the study of a defect (r²SCAN, against HSE06's band edges) gives a Zn interstitial defect (Znᵢ) in Bi2 Mg4 O9 [P3̄c1] a defect formation energy at mid-gap under the most favorable growth conditions of 0.53 eV and a ΔEf of the interstitial (EF at mid-gap, μ of the pure element) of -2.63 eV.

r²SCAN predicts that Ge1 Hf1 Pd1 [P2₁/m] has a density of 11.80 g cm⁻³, a decomposition energy (negative if stable) of -123 meV per atom, a cohesive energy Ec of 5.64 eV atom⁻¹ and a density of states at the Fermi energy of 0.21 per eV per atom.

r²SCAN+rVV10 predicts that AgAsS2 [R-3] has a net spin moment of 0.00 μB per atom.

HSE06 predicts that CuZr12Sn3O32 [I-43m] has a computed bandgap energy of 2.08 eV.

r²SCAN+rVV10 gives Co1 In2(011) [Fddd] a surface energy per unit area of 0.95 J/m^2.

r²SCAN+U+rVV10 gives Ba1 Gd2 Ni1 O5 [Immm] an atomic volume of 13.9 Å³/atom. In experiments on it, the volume is 14.07 Å³/atom (diffraction).

r²SCAN+rVV10 gives Rb2 S1 Se1 [Cmcm] a density of 3.47 g cm⁻³, a decomposition energy (negative if stable) of 31 meV per atom and a cohesive energy Ec of 2.94 eV atom⁻¹.

r²SCAN+rVV10 gives Os2 Ta1 Ti1(110) [Fm3̄m] a surface energy per unit area of 2.76 J/m^2.

r²SCAN predicts that β-ThNi₂P₂(111) (spin-restricted) has a surface energy per unit area of 1.29 J/m^2.

r²SCAN predicts that Co3 Ge2 Mn1 [P3̄m1] has a net spin moment of 1.04 μB per atom.

r²SCAN predicts that Ge2 Ir2 U1(102) [P4/nmm] has an E_ads of H₂O (r2SCAN) of -0.75 eV, an E_ads of NH₃ (r2SCAN) of -0.96 eV and a H₂O adsorption energy minus NH₃ adsorption energy with the r2SCAN meta-GGA functional of 0.211 eV.

r²SCAN gives Hf2 Mn3 Ni1(112̄3) [R3̄m] a surface energy per unit area of 2.13 J/m^2.

r²SCAN+rVV10 predicts that Ba1 O3 Pb1 [Pnma] has a density of 7.58 g cm⁻³, a decomposition energy (negative if stable) of 119 meV per atom and a cohesive energy Ec of 4.65 eV atom⁻¹. Experimentally, Ba1 O3 Pb1 (perovskite type) has a density of 8.352 g/cm³ (X-ray cell volume).

the study of a defect (r²SCAN+rVV10, against HSE06's band edges) predicts that As on Ge's site in GeAs4Se7 [P-3m1] has a defect formation energy at mid-gap under the most favorable growth conditions of 0.04 eV.

HSE06 with spin-orbit coupling where it matters, averaged at 300 K, over all directions predicts that Cd1 Cu4 S8 Sn2 Zn1 [P4̄2m] has an average hole effective mass (HSE06) of 0.88 m0.

r²SCAN+rVV10 predicts that kesterite-type Cu₂MgSnSe₄ has a shear modulus of 22 GPa and a Young's modulus of elasticity of 59 GPa.

r²SCAN predicts that Pt1 Si64 [R3̄m] has an E_form of 0.02 eV atom⁻¹.

r²SCAN gives Ti4CO5 [C2/m] an E_form of -2.75 eV atom⁻¹.

r²SCAN+U predicts that Ba15 Cu8 O24 V1 [C2] has an atomic volume of 17.0 Å³/atom.

r²SCAN+U predicts that F2 Ni1 O6 S2 [P3̄] (remark: the magnetic order is undecided) has a maximum on-site magnetic moment of 1.76 μ_B, a spontaneous magnetization of 0.16 T and a ferromagnetic stabilization energy relative to the lowest competing magnetic order of 0.0 meV per magnetic atom.

r²SCAN gives Cu in dilute solid solution in Nb2 Ta4 W3 [P3̄m1] a solution enthalpy ΔH_sol of copper of 0.50 eV, a Cu dissolution enthalpy under solute-saturated conditions of 0.53 eV, a change in crystal volume on incorporating a single copper impurity of -3.2 Å³ and a ΔH_sol(saturation) − ΔH_sol(elemental reference) of 0.03 eV.

r²SCAN gives a neutral Ni vacancy in YNiSi [Pnma] a ΔM_tot per vacancy of 0.00 μ_B.

r²SCAN+rVV10 gives a neutral Zn vacancy in Zn2Si2As3P [C2] (Zn-rich) an E_f of 2.70 eV.

HSE06 predicts that Fe-langasite Ba₃Fe₃SbSi₂O₁₄ has a computed bandgap energy of 4.03 eV.